Computed values

SCAN+rVV10 gives YNaGe2S4 (space group P2/m, monoclinic) a direction-averaged hole mass mh (harmonic mean) of 0.481 m_e. PBEsol gives WZnO2 (space group R-3m) an atomic volume of 11.8 Å3/atom. N12 predicts that Sr2AuP (space group R3m) (on the lattice of Ba2AuP) has an elastic constant C33 of 27.33 GPa, an elastic constant C44 of 3.65 GPa and a Poisson's ratio νH in the Hill approximation of 0.257. SevenNet-l3i5 (machine-learned potential) gives VTa2SiC4 (space group R3m) a min. optical phonon freq. at Γ (imag. as negative) of 88.46 cm⁻¹. PET-OMat-S (machine-learned potential) predicts that Nb5Cr2 (space group R-3m, rhombohedral) has a VRH shear modulus G of 25.15 GPa, a Young's modulus (Voigt–Reuss–Hill average) of 72.13 GPa, an elastic constant C11 of 214.1 GPa, an elastic constant C12 of 161.7 GPa, an elastic constant C13 of 167.4 GPa and an elastic constant C33 of 214.6 GPa. MACE-MPA-0 (machine-learned potential) predicts that Ru6In5Sn (space group Cmmm, orthorhombic) (-2% biaxial strain parallel to (001)) has an E_strained − E_unstrained of 10.20 meV per atom and a mean in-plane stress (negative in compression) of -4.812 GPa. r²SCAN gives Sr3As2 (space group R-3c) a VRH shear modulus G of 14.75 GPa, a Young's modulus (Voigt–Reuss–Hill average) of 38.63 GPa, a relative energy vs. the P-3m1 polymorph of 16.48 meV per atom, a Poisson's ratio νH in the Hill approximation of 0.309 and a longitudinal wave velocity of the polycrystalline aggregate of 3.815 km/s. PBEsol predicts that Ba2DyBiO6 (space group Fm-3m, cubic) (pressure: 4 GPa) has an atomic volume of 15.4 Å3/atom. In experiments on Ba2DyBiO6 (Fm-3m) at ambient pressure, the volume is 15.81 Å³/atom (diffraction). HSE06+D3 predicts that C18H12N4 (space group P-1) (at 0.5 GPa) (remark: doubtful) has a direction-averaged hole mass mh (harmonic mean) of 0.794 m_e. PBEsol gives Cu3NO3Se (space group R3c, rhombohedral) a min. optical phonon freq. at Γ (imag. as negative) of 36.60 cm⁻¹. HSE06 gives Rb2NaNbO4 (space group I-42m) a calculated band gap of 4.70 eV. HSE06 predicts that HfZr2Pt4Bi4 (space group I-42m, tetragonal) (keeping the HfZr2Pt4Sb4 lattice) has a calculated band gap of 0.79 eV. r²SCAN gives CaAg6Ge2 (space group P4/mmm, tetragonal) (+1% biaxial strain parallel to (001)) an atomic volume of 19.2 Å3/atom. r²SCAN gives Mg2Ge2BiSb3 (space group C2) a direction-averaged hole mass mh (harmonic mean) of 0.082 m_e. rev-vdW-DF2 gives ikunolite (Bi4S3) an E_form of -0.32 eV per atom. mTASK predicts that Ar (space group Fm-3m) (at 4 GPa) has a calculated band gap of 15.18 eV. When Ar (solid, Fm-3m) at ambient pressure is measured, the band gap is 14.16 eV (4.2 K, exciton absorption series limit). HSE12s predicts that Hf4Si2CN (space group P-3m1) has an atomic volume of 15.1 Å3/atom. MACE-MPA-0 (machine-learned potential) gives Ru3Mo4 (space group I4/mmm, tetragonal) (remark: doubtful: it relaxed to a cell whose proportions differ from the given one's by over 8%) an atomic volume of 14.9 Å3/atom. MACE-MPA-0 (machine-learned potential) predicts that NbCr4Al3 (space group P4/mmm, tetragonal) has an E_form of 0.01 eV per atom. LDA predicts that GaYN2 (space group P-3m1, trigonal) has a calculated band gap of 1.31 eV. LDA predicts that Sc2GeO4 (space group R-3m, rhombohedral) (pressure: 6 GPa) has a calculated direct gap Eg,dir of 2.128 eV. r²SCAN gives MnPt7 (space group Cmmm, orthorhombic) (-1.5% biaxial strain parallel to (001)) a magnetization M of 0.63 μ_B/atom. PET-OMat-S (machine-learned potential) gives NiPdZn10 (space group Imm2) an E_form of -0.17 eV per atom. N12 predicts that BaCu2TiS4 (space group I222, orthorhombic) (pressure: 1.5 GPa) has a me* of 0.78 m_e. PBEsol predicts that SrZnGe2O6 (space group R-3, rhombohedral) has a bulk modulus B0 of 112 GPa. HSE06 predicts that CrNi2Ga (space group P4/mmm, tetragonal) has a calculated band gap of 0.00 eV. PBEsol gives Ga4P3Bi (space group I-42m, tetragonal) a me* of 0.05 m_e. LDA gives ordered Cd0.25Mg0.5Zn0.25S (space group P3m1, trigonal) (P3m1 atomic arrangement with 10% mixed pairs) (remark: doubtful: it includes the strain energy of another functional's geometry) an energy relative to the P3m1 ordering with 20% unlike pairs of 0.908 meV per atom. r²SCAN+rVV10 predicts that HfNbS3Te (space group P3m1, trigonal) has an E_form of -1.26 eV per atom. PET-MAD-S 1.6 (machine-learned potential) predicts that Ca4Au3Sb (space group I4/mmm, tetragonal) has a VRH shear modulus G of 26.06 GPa, a Young's modulus (Voigt–Reuss–Hill average) of 66.10 GPa, an elastic constant C11 of 80.59 GPa, an elastic constant C12 of 30.09 GPa, an elastic constant C13 of 31.32 GPa and an elastic constant C33 of 81.39 GPa. PBEsol predicts that HfTa3Nb3C7 (space group R3m, rhombohedral) (pressure: 5 GPa) has a DOS within ~0.4 eV of EF of 0.308 states/eV per atom. r²SCAN predicts that La2InTe (space group Imma, orthorhombic) (remark: doubtful: it includes the strain energy of another functional's geometry) has an E_form of -1.15 eV per atom.